Simulation summary

α-LiAlO2 by GGA-PBEsol (remark: without LO-TO splitting) => maximum zone-center phonon frequency (no LO-TO splitting) 714 cm-1
TaS2, 2D sheet by PET-OMat-S (machine-learned potential) (remark: without LO-TO splitting) => maximum zone-center phonon frequency (no LO-TO splitting) 392 cm-1
α-Zr by EAM (force field) (remark: without LO-TO splitting) => maximum zone-center phonon frequency (no LO-TO splitting) 181 cm-1
L12 Pd3Sn, uniaxial strain ε = +1% along [111] by MACE-MPA-0+D3(BJ) (machine-learned potential) (remark: without LO-TO splitting) => maximum zone-center phonon frequency (no LO-TO splitting) 211 cm-1
Al4PAsSb2 [P3m1], at the lattice parameters of Ga4PAsSb2 by PET-MAD-S 1.6 (machine-learned potential) (remark: without LO-TO splitting) => maximum zone-center phonon frequency (no LO-TO splitting) 424 cm-1
ScGaO3 [Pm-3m] by SevenNet-0 (machine-learned potential) (remark: without LO-TO splitting) => maximum zone-center phonon frequency (no LO-TO splitting) 557 cm-1
B2NP [P3m1] by GGA-PBE (remark: without LO-TO splitting) => maximum zone-center phonon frequency (no LO-TO splitting) 954 cm-1
CrSi2 [Fm-3m] by GGA-PBE (remark: without LO-TO splitting) => maximum zone-center phonon frequency (no LO-TO splitting) 315 cm-1 [expt.: CrSi2 (P6422): highest zone-centre phonon = 456 cm⁻¹ (single crystal, 295 K, circularly polarised Raman)]
HfZn [Pm-3m] by PET-OMat-S (machine-learned potential) (remark: without LO-TO splitting) => maximum zone-center phonon frequency (no LO-TO splitting) 159 cm-1
PbZnSe2 [R-3m] by PET-MAD-S 1.6 (machine-learned potential) (remark: without LO-TO splitting) => maximum zone-center phonon frequency (no LO-TO splitting) 171 cm-1
La8Se [P-62m] by PET-OMAD-S (machine-learned potential) (remark: without LO-TO splitting) => maximum zone-center phonon frequency (no LO-TO splitting) 148 cm-1
galena (PbS) [Fm-3m], (001) biaxial strain, ε = +0.75% by GGA-PBE (remark: doubtful; without LO-TO splitting) => maximum zone-center phonon frequency (no LO-TO splitting) 51 cm-1 [expt.: unstrained PbS (Fm-3m): highest zone-centre phonon = 65.04 cm⁻¹ (300 K, zone-centre TO phonon)]
Ru4GeSi3 [R3] by PET-OMat-S (machine-learned potential) (remark: without LO-TO splitting) => maximum zone-center phonon frequency (no LO-TO splitting) 421 cm-1
rock salt InAs [Fm-3m] by GGA-PBEsol (remark: without LO-TO splitting) => maximum zone-center phonon frequency (no LO-TO splitting) 122 cm-1 [expt.: InAs (F-43m): highest zone-centre phonon = 217 cm⁻¹ (at room temperature, by Raman scattering)]
CuAu-I ordered In0.5Ga0.5As, uniaxial strain ε = -1.5% along [110] by PBE+D3(BJ) (remark: without LO-TO splitting) => maximum zone-center phonon frequency (no LO-TO splitting) 246 cm-1
Zn2SnGeO6 [R3] by rigid-ion Morse (force field) (remark: without LO-TO splitting) => maximum zone-center phonon frequency (no LO-TO splitting) 842 cm-1
ilmenite-type MgSnO3 [R-3] by GGA-PBEsol (remark: without LO-TO splitting) => maximum zone-center phonon frequency (no LO-TO splitting) 616 cm-1
Na2Zn3Te4 [P-43m] by DFT-LDA (remark: without LO-TO splitting) => maximum zone-center phonon frequency (no LO-TO splitting) 282 cm-1
LaSi2TaO8 [I-4m2] by SevenNet-0+D3(BJ) (machine-learned potential) (remark: without LO-TO splitting) => maximum zone-center phonon frequency (no LO-TO splitting) 1034 cm-1
ordered Hf0.75Ti0.25Si [Cmmm] by MACE-MPA-0 (machine-learned potential) (remark: without LO-TO splitting) => maximum zone-center phonon frequency (no LO-TO splitting) 349 cm-1
BaSb2O6 [P-31m], at the lattice parameters of SrSb2O6 by GGA-PBE (remark: without LO-TO splitting) => maximum zone-center phonon frequency (no LO-TO splitting) 662 cm-1
PbZnAsI [Pmm2] by MACE-MPA-0 (machine-learned potential) (remark: without LO-TO splitting) => maximum zone-center phonon frequency (no LO-TO splitting) 226 cm-1
Ga4Te2SeS [Cm] by PET-OMAD-S (machine-learned potential) (remark: without LO-TO splitting) => maximum zone-center phonon frequency (no LO-TO splitting) 322 cm-1
beta-NiAl, (111) biaxial strain, ε = -0.8% by GGA-PBEsol (remark: without LO-TO splitting) => maximum zone-center phonon frequency (no LO-TO splitting) 316 cm-1
CdO [P42/mnm] by GGA-PBE (remark: without LO-TO splitting) => maximum zone-center phonon frequency (no LO-TO splitting) 470 cm-1 [expt.: CdO (rocksalt, Fm-3m): highest zone-centre phonon = 262 cm⁻¹ (infrared measurements)]
In2B2SbP3 [Fmm2] by PET-OMat-S (machine-learned potential) (remark: without LO-TO splitting) => maximum zone-center phonon frequency (no LO-TO splitting) 692 cm-1
CoAl2O4 [Fd-3m] by r²SCAN (remark: without LO-TO splitting) => maximum zone-center phonon frequency (no LO-TO splitting) 783 cm-1 [expt.: highest zone-centre phonon = 751 cm⁻¹ (powder, Raman)]
CuAuTe [Cmcm] by GGA-PBE (remark: without LO-TO splitting) => maximum zone-center phonon frequency (no LO-TO splitting) 247 cm-1
MoSeTe, 2D sheet, uniaxial strain of +1.5% in the sheet plane, transverse to the shortest primitive vector by PET-OMat-S (machine-learned potential) (remark: without LO-TO splitting) => maximum zone-center phonon frequency (no LO-TO splitting) 314 cm-1
1T-TaSe2 [P-3m1], (0001) biaxial strain, ε = -3% by DFT-LDA (remark: without LO-TO splitting) => maximum zone-center phonon frequency (no LO-TO splitting) 280 cm-1
ZrMoS4 [P-6m2], -1.6% biaxial strain in the (0001) plane by PBE+D3(BJ) (remark: without LO-TO splitting) => maximum zone-center phonon frequency (no LO-TO splitting) 436 cm-1
ordered HfS0.5Se1.5 [C2] by MACE-MPA-0 (machine-learned potential) (remark: without LO-TO splitting) => maximum zone-center phonon frequency (no LO-TO splitting) 350 cm-1